Calculated properties

Task: estimate the GGA-PBEsol result for Sr2PtH4 in I4/mmm.
Answer: cell volume per atom 14 Å^3/atom

Task: estimate the GGA-PBEsol result for Na2SnGeBr6 in R3.
Answer: cell volume per atom 31 Å^3/atom

Q: What does GGA-PBEsol give for Sr2LaNi in P4mm?
A: The cell volume per atom is 33 Å^3/atom.

Q: What does r²SCAN+D3(BJ) give for ordered AuPSe1.5S0.5 in P1?
A: The cell volume per atom is 23 Å^3/atom.

Task: estimate the BEEF-vdW result for Ga2CuLiSe4 in I-42m ([100] axis strained uniaxially by -0.5%).
Answer: cell volume per atom 23 Å^3/atom

Task: estimate the HSE06 hybrid DFT result for ScPdCu2Ni2 in Imm2.
Answer: cell volume per atom 13 Å^3/atom

Q: What does GGA-PBEsol give for SnKS3 in P-1?
A: The cell volume per atom is 27 Å^3/atom.

Task: estimate the WC result for beta-beryllia (P = 10 GPa).
Answer: cell volume per atom 7 Å^3/atom
In the lab, BeO (P42/mnm) at ambient pressure shows a volume of 6.97 Å³/atom (diffraction).

Q: What does DFT-LDA give for bronze-phase titania?
A: The cell volume per atom is 12 Å^3/atom.
In the lab, TiO2 (P42/mnm) shows a volume of 10.39 Å³/atom (300 K, diffraction).

Task: estimate the r2SCAN meta-GGA result for Nb4N5 in I4/m ([100] axis strained uniaxially by +1.5%).
Answer: cell volume per atom 11 Å^3/atom
As measured, unstrained Nb4N5 (I4/m) has a volume of 11.28 Å³/atom (diffraction).

Task: estimate the rVV10 result for VWTe4 in P-6m2.
Answer: cell volume per atom 27 Å^3/atom

Q: What does r²SCAN+rVV10 give for Hf3BN2 in Immm (-0.75% (001) biaxial strain)?
A: The cell volume per atom is 12 Å^3/atom.

Q: What does SevenNet-l3i5 (machine-learned potential) give for Cs3TeO3F3 in R3?
A: The cell volume per atom is 22 Å^3/atom.

Q: What does AM05 give for ordered Sc3Cu2Al0.5In0.5 in I4/mmm?
A: The cell volume per atom is 18 Å^3/atom.

Q: What does GGA-PBEsol give for C15 Cr2Zr in Fd-3m?
A: The cell volume per atom is 15 Å^3/atom.
In the lab, it shows a volume of 15.65 Å³/atom (diffraction).

Task: estimate the r²SCAN+D3(BJ) result for Hf3SSe4Te in P3m1 ([11-20] axis strained uniaxially by -1%).
Answer: cell volume per atom 25 Å^3/atom